compound, symmetry, system, method, remark, result, measured
hexagonal MgNiFeSnSe4, #186, -, HSE06+D3, -, magnetic moment 0.2 μ_B/atom, -
rhombohedral Mg4Sc5Ti3S16, #166, -, r²SCAN, -, density 2.76 g/cm3; energy above the convex hull of competing phases 31 meV atom⁻¹; cohesive energy (E_coh) 5.03 eV atom⁻¹, -
tetragonal Sm2MoMn3Ge4, #115, -, r²SCAN, 4f moments left out, net magnetization per magnetic atom after relaxation of the spin directions 1.34 μB; magnetization allowing for noncollinear spins 0.25 T, -
CdZnGe2As4, I-42m, -, r2SCAN+rVV10, -, mean atomic volume 24 A^3/atom, -
monoclinic CuGeO3, #14, -, r2SCAN+U, -, maximum local moment m_max 0.71 μB; spontaneous magnetization 0.00 T; energetic preference for ferromagnetism over the lowest-lying alternative ordering -1 meV per magnetic atom, -
orthorhombic MoFe3Au3ZnSn, #71, -, r²SCAN, -, mean atomic volume 16 A^3/atom, -
cubic perovskite SrTcO3, -, "double counting: following, bands: pbesol, kelvin: 600", PBEsol+DMFT at 600 K with no U on the anions, -, relative DMFT spectral weight of the magnetic ions at the poorer gap edge (taken as 0 for no gap or a gap set by a wide band) 0.00 %, -
monoclinic Fe4Ga2O9, #12, -, "LDA+U, by the generalised Bloch theorem", -, E(lowest collinear) − E(spin spiral) via the generalized Bloch theorem 8.9 meV per magnetic atom, -
triclinic Pt2CrO7, #2, -, r2SCAN+rVV10, -, mean atomic volume 11 A^3/atom, -
ThC, C2/m, no spin, r²SCAN, -, mean atomic volume 20 A^3/atom, ThC (Fm-3m): volume = 24.46 Å³/atom (diffraction)
rhombohedral TiRu2P3, #166, -, r2SCAN+rVV10, -, density 6.50 g/cm3; energy above the convex hull of competing phases 305 meV atom⁻¹; cohesive energy (E_coh) 5.43 eV atom⁻¹; DOS at the Fermi level 0.77 per eV per atom, -
NaAlO2, Pna21, -, r2SCAN+rVV10, -, modulus of elasticity in shear 46 GPa; elastic modulus 117 GPa, -
cubic KGaTe2, #199, -, HSE06, -, theoretical minimum direct band gap 1.48 eV; theoretical band gap with SOC 1.30 eV; density 4.17 g/cm3; energy above the convex hull of competing phases 200 meV atom⁻¹, -
MgCO3·5H2O, P1, -, r2SCAN+rVV10, -, density 1.76 g/cm3; energy above the convex hull of competing phases 23 meV atom⁻¹; cohesive energy (E_coh) 4.13 eV atom⁻¹, -
monoclinic Pb2TiReO6, #12, -, HSE06, -, mean atomic volume 12 A^3/atom, -
triclinic NiFeHTeO6, #1, -, a test of r2SCAN+U's magnetic order (no splitting calculated), not an altermagnet, average altermagnetic spin splitting (HSE06) 0.000 eV, -
triclinic ordered Hf0.25Zr0.75O2, #2, -, DD-r2SCANH with spin-orbit coupling, -, theoretical energy gap 6.0 eV, -
orthorhombic YRhZnSi, #19, -, r²SCAN, -, magnetic moment 0.0 μ_B/atom, -
Li5AsO, C2/m, -, r2SCAN+rVV10, -, mean atomic volume 12 A^3/atom, -
cubic Ti3MnFe4Co4AlSi3, #225, -, r²SCAN, -, bulk modulus 222 GPa, -
tetragonal Cr4Pd, #139, -, r2SCAN+rVV10, -, modulus of elasticity in shear 83 GPa; elastic modulus 201 GPa, -
triclinic Zr2Mo2Si, #2, -, r²SCAN, -, formation enthalpy -0.4 eV atom⁻¹, -
tetragonal Mg4Co2Pd5Sb4, #111, -, r²SCAN, -, formation enthalpy -0.4 eV atom⁻¹, -
orthorhombic AlVO4, #63, (112) facet, r²SCAN, -, surface energy γ 0.7 J/m2, -